Simulation summary

Formula & Symmetry & observed & Theory & Remark & ΔE$_f$ [eV/atom] \\
\hline
In$_2$Al$_5$Sb$_4$As$_3$ & R3m & - & GAM & - & 0.21 \\
CsNaCdTe$_2$ & I$\bar{4}$m2 & - & PET-OMAD-S (machine-learned potential) & - & -0.80 \\
Ti$_3$Ru & P4/mmm & - & hybrid DFT (HSE06) & doubtful: it includes the strain energy of another functional's geometry & -0.45 \\
PbSnS$_2$ & P6$_3$mc & - & MS2 & doubtful: it includes the strain energy of another functional's geometry & -0.33 \\
YCoNiB$_2$ & I$\bar{4}$m2 & - & DFT (r2SCAN) & - & -0.52 \\
SrAuZn$_2$Ge & I4mm & - & DFT (PBEsol) & - & -0.49 \\
ScHfNbO$_6$ & P$\bar{3}$1c & - & DFT (PBEsol) & - & -3.17 \\
K$_2$TaNbO$_6$ & Cm & - & SOGGA & doubtful: it includes the strain energy of another functional's geometry & -2.64 \\
MgLu$_2$O$_4$ & Cmce & - & hybrid DFT (HSE06) & - & -3.24 \\
Cs$_3$BS$_3$ & P6$_3$/m & - & DFT (PBEsol) & - & -1.08 \\
ZrTi$_3$C$_4$ & I4/mmm & - & DFT (PBEsol) & - & -0.86 \\
TaRhPtZn & I-4m2 & - & vdW-DF & - & -0.62 \\
Ca$_2$HgSi & Fm$\bar{3}$m & - & hybrid DFT (HSE06) & - & -0.46 \\
Zn$_3$Se$_2$Te & I$\bar{4}$m2 & - & DFT (PBEsol) & - & -0.56 \\
Cd$_2$La$_2$Sb$_2$N & I4/mmm & - & r2SCAN+D3(BJ) & - & -0.82 \\
Ge$_2$AlGa$_3$O$_8$ & P1 & - & MACE-MPA-0 (machine-learned potential) & - & -1.98 \\
Ru$_2$CuAl & Fm$\bar{3}$m & - & WC & doubtful: it includes the strain energy of another functional's geometry & -0.05 \\
Ag$_4$Se$_3$S & Pm & - & r2SCAN-L & - & -0.07 \\
SrCaF$_4$ & Cmmm & - & PET-MAD-S 1.6 (machine-learned potential) & - & -4.15 \\
Zn$_3$S$_2$Te & P3m1 & - & DFT (PBEsol) & - & -0.62 \\
Ti$_2$Ag & I4/mmm & formation enthalpy -6.901 kJ/mol (powder, direct synthesis calorimetry) & rVV10 & - & -0.05 \\
Mg2ZnCdO4 & I-4 & - & DFT (LDA) & - & -2.20 \\
HfSn$_2$S$_5$Se & P3m1 & - & r2SCAN+D3(BJ) & - & -0.97 \\
LiAgS & Cmme & - & PET-OMat-S+D3(BJ) (machine-learned potential) & - & -0.78 \\
spinel CdAl2O4 & Fd-3m & formation enthalpy -1917 kJ/mol (298 K, Kubaschewski's thermochemical tables) & vdW-DF2 & - & -2.76 \\
GaAl$_7$Sb$_8$ & P3m1 & - & PET-OMAD-S (machine-learned potential) & - & -0.11 \\
Zn$_2$Ga$_2$Sn & P$\bar{3}$m1 & - & DFT (PBEsol) & - & 0.09 \\
Ga$_3$In$_2$S$_2$ & R$\bar{3}$m & - & PET-OMAD-S (machine-learned potential) & - & -0.06 \\
CsMgAgO$_2$ & Cmme & - & SevenNet-0 (machine-learned potential) & - & -1.44 \\
LaIrNi & P$\bar{6}$m2 & - & hybrid DFT (HSE06) & doubtful: it includes the strain energy of another functional's geometry & -0.50 \\
Sn$_2$Si$_3$Ge$_3$ & Cm & - & optB88-vdW & doubtful: it includes the strain energy of another functional's geometry & 0.07 \\
LaIrAs$_2$ & R$\bar{3}$m & - & TM & - & -0.97 \\